When CaMgSi (P4/nmm) is calculated with HSE, the calculated band gap is 0.47 eV. Experimentally, CaMgSi (Pnma) has a band gap of 0.26 eV (photoemission).
We ran r²SCAN on MgCd2MoO6 (C2/m) and found that its calculated band gap is 1.91 eV.
When Sr2PtGaGe2 (P-6m2) is calculated with GGA-PBEsol, the calculated band gap is 0.00 eV.
We ran GW (G0W0 from r²SCAN) on Rb2MoO3(SeO3) (R3m) and found that its calculated band gap is 4.90 eV.
We ran r²SCAN on L12 PdCu3 and found that its calculated band gap is 0.00 eV. Measurements on PdCu3 (Fm-3m) find a band gap of 0 eV (a metal, no gap).
We ran r²SCAN on BiGeSbO6 (P312) and found that its calculated band gap is 3.03 eV.
We ran HSE on BaLaInTe3 (Imm2) and found that its calculated band gap is 1.11 eV.
We ran GGA-PBEsol on La3Pd2Al7 (R-3m) and found that its calculated band gap is 0.00 eV.
We ran HSE on Mg2GeAs2 (Cm) and found that its calculated band gap is 0.82 eV.
When Ba3GeO (P63/m) is calculated with HSE, the calculated band gap is 1.13 eV. In the lab, Ba3GeO (orthorhombic inverse perovskite, Pnma) shows a band gap of 0.58 eV (ceramic, 300 K, diffuse reflectance).
We ran HSE on BiGaO3 (Pcca) and found that its calculated band gap is 3.11 eV.
We ran HSE on FeRuP8 (C2) and found that its calculated band gap is 1.82 eV.
When LuAuTe2 (P-421m) is calculated with HSE, the calculated band gap is 0.89 eV.
We ran r²SCAN on SrHfO3 (Pnma) and found that its calculated band gap is 4.78 eV. Experimentally, SrHfO3 (Pnma) has a band gap of 6.1 eV (film, spectroscopic ellipsometry).
We ran HSE on Cs2TlScI6 (Fm-3m) and found that its calculated band gap is 3.44 eV.
We ran GGA-PBEsol on Zr6FeBi2 (P-62m) and found that its calculated band gap is 0.00 eV.
When La2MoO6 (I41/acd) is calculated with HSE, the calculated band gap is 4.00 eV. In the lab, it shows an optical gap of 3.65 eV (at an unstated temperature, by reflection spectroscopy, on a powder).
We ran an optimally tuned hybrid with spin-orbit coupling on CsCuO (Cmcm) and found that its calculated band gap is 2.97 eV.
When CsNaTe (P4/nmm) is calculated with G0W0 with spin-orbit coupling, the calculated band gap is 3.61 eV.
We ran HSE on NbICl4 (I4) and found that its calculated band gap is 3.39 eV.
We ran HSE on CuSiPS (Pca21) and found that its calculated band gap is 1.86 eV.
We ran GGA-PBE on BeW2O7 (Pnn2) and found that its calculated band gap is 2.89 eV.
When paraelectric LiTaO3 is calculated with HSE, the calculated band gap is 4.84 eV. When LiTaO3 (R3c) is measured, the band gap is 4.7 eV.
We ran HSE on Cs2KInCl6 (C2/m) and found that its calculated band gap is 5.10 eV.
When CsH (Cmcm) is calculated with HSE, the calculated band gap is 3.46 eV. In experiments on CsH (Fm-3m), the band gap is 4.4 eV (at zero pressure).
When BaMgSi (Pnma) is calculated with DD-RSH-CAM with spin-orbit coupling, the calculated band gap is 0.30 eV.
When Th3P4-type Th3Sb4 is calculated with HSE, the calculated band gap is 0.24 eV.
When Na2ZnSnSe4 (I-4) is calculated with HSE, the calculated band gap is 2.34 eV.
When MgZnCl4 (I-4) (start: r²SCAN) is calculated with GW (G0W0 from r²SCAN), the calculated band gap is 7.70 eV.
We ran HSE on Na5HfNb3O12 (P3) and found that its calculated band gap is 3.74 eV.
We ran HSE on Mg3P2 (P-4m2) and found that its calculated band gap is 2.38 eV. Experiment gives Mg3P2 (Ia-3) a band gap of 1.6 eV (approximate value).
When NaCo(CO3)2 (R-3) is calculated with HSE, the calculated band gap is 4.23 eV.